First-principles data

crystal & symmetry & system & theory & remark & result & lab value \\
\hline
spinel Mg2VO4 & - & FM & DFT (LDA) & doubtful: the average over energy may be far from the value at the Fermi level itself, and can even change the other way & electronic DOS in a window of about ±0.4 eV centered on the Fermi energy 0.364 states/eV per atom & - \\
HfN & Fm-3m & constrained to the InN lattice & DFT (PBEsol) & - & electronic DOS in a window of about ±0.2 eV centered on the Fermi energy 0.339 states/eV per atom; mean magnitude of the group velocity on the Fermi surface 10.02 10⁵ m/s; G_Hill 125.1 GPa; VRH Young's modulus 305.0 GPa; elastic stiffness coefficient c11 388.6 GPa; elastic stiffness coefficient c12 76.75 GPa & unstrained HfN (Fm-3m): Young's modulus 420 GPa (ceramic, 298 K, 5% porosity), C12 119 GPa (295 K, neutron scattering); unstrained HfN (rock salt, Fm-3m): shear modulus 174 GPa, C11 679 GPa \\
Al2TaNbO8 & Cm & -2% (001) biaxial strain & PET-MAD-S 1.6+D3(BJ) (machine-learned potential) & - & atomic volume 11.6 Å³/atom & - \\
RbCdF3 & Pm-3m & constrained to the CsCdF3 lattice & DFT (PBE) & doubtful & harmonic average of the effective mass of holes over crystal directions 1.129 m₀ & - \\
InGaNSb & R3m & +2% biaxial strain parallel to (0001), zero out-of-plane strain & r2SCAN+D3(BJ) & doubtful & mean magnitude of the group velocity on the Fermi surface 5.396 10⁵ m/s & - \\
CaMn2Sb2 & P-3m1 & at p = 6 GPa & DFT (PBE) & - & (V − V_0)/V_0 -10.69 % & - \\
Ag2H6SeSO10 & P1 & - & vdW-DF-C09 & doubtful & harmonic average of the effective mass of holes over crystal directions 3.660 m₀ & - \\
α-W & - & - & SCAN & - & K_0 341 GPa & bulk modulus 311.5 GPa (273 K, adiabatic, from single-crystal elastic constants) \\
ordered ZnS0.5Se0.5 & P3m1 & -1.6% (0001) biaxial strain & DFT (r2SCAN) & - & a-axis length 3.839 angstrom; unit-cell edge length c 12.94 angstrom; ρ 4.862 g/cc; mean nearest-neighbour (NN) spacing 2.359 angstrom; min. Se–1NN distance 2.402 angstrom; maximum distance from Se to its first-shell neighbors 2.452 angstrom & - \\
4H-SiC & - & initial space group P63mc, form 1 & PBE+D3(BJ) & - & atomic volume 10.3 Å³/atom & SiC (R3m): volume 10.36 Å³/atom (diffraction) \\
ordered Ta0.5Nb0.5C & Pmm2 & - & DFT (LDA) & - & heat of formation -0.26 eV/atom & - \\
HfTaNbC3 & I4mm & - & DFT (LDA) & - & electronic DOS in a window of about ±0.2 eV centered on the Fermi energy 0.306 states/eV per atom & - \\
TiMoSe4 & P-6m2 & -1.5% uniaxial strain along [0001] & DFT (LDA) & - & electronic DOS in a window of about ±0.2 eV centered on the Fermi energy 0.240 states/eV per atom & - \\
VPtNi2Si4 & Pm & - & DFT (PBEsol) & - & magnetic moment per atom 0.07 μ_B/atom & - \\
Mg3Sb2P4 & P-43m & - & DFT (PBE) & - & atomic volume 26.5 Å³/atom & - \\
ordered W0.5Mo0.5O3 & Amm2 & - & rev-vdW-DF2 & - & atomic volume 12.7 Å³/atom & - \\
TiMg & R-3m & - & DFT (PBEsol) & - & atomic volume 18.6 Å³/atom & - \\
CoAs & P6_3mc & - & DFT (PBEsol) & - & electronic DOS in a window of about ±0.2 eV centered on the Fermi energy 0.905 states/eV per atom; mean magnitude of the group velocity on the Fermi surface 2.104 10⁵ m/s; spin polarization near the Fermi level -27.00 %; G_Hill 35.19 GPa; VRH Young's modulus 96.63 GPa; max. atomic spin moment m_s 0.313 μ_B & - \\
CsLaTi2Se6 & P-6m2 & - & LAK & - & electronic DOS in a window of about ±0.2 eV centered on the Fermi energy 0.287 states/eV per atom & - \\
RbAgGeF6 & P3m1 & constrained to the RbKGeF6 lattice & HSE06@PBE & - & calculated energy band gap 5.04 eV & - \\
Mn2CuAuIn8 & P422 & - & DFT (PBE) & - & atomic volume 21.2 Å³/atom & - \\
TaNb2N3 & P-6m2 & +1.5% biaxial strain in the (0001) plane & PET-OMat-S (machine-learned potential) & - & strain energy 10.82 meV per atom; average in-plane normal stress (+ tensile, − compressive) 10.14 GPa & - \\
Rb2KInF6 & Fm-3m & - & AM05 & - & harmonic average of the effective mass of holes over crystal directions 2.161 m₀ & - \\
CrVO4-type PVO4 & Cmcm & - & DFT (PBEsol) & not the ground state & max. atomic spin moment m_s 1.505 μ_B & ordered moment 0.8 μB (for V, 2 K, neutron powder diffraction) \\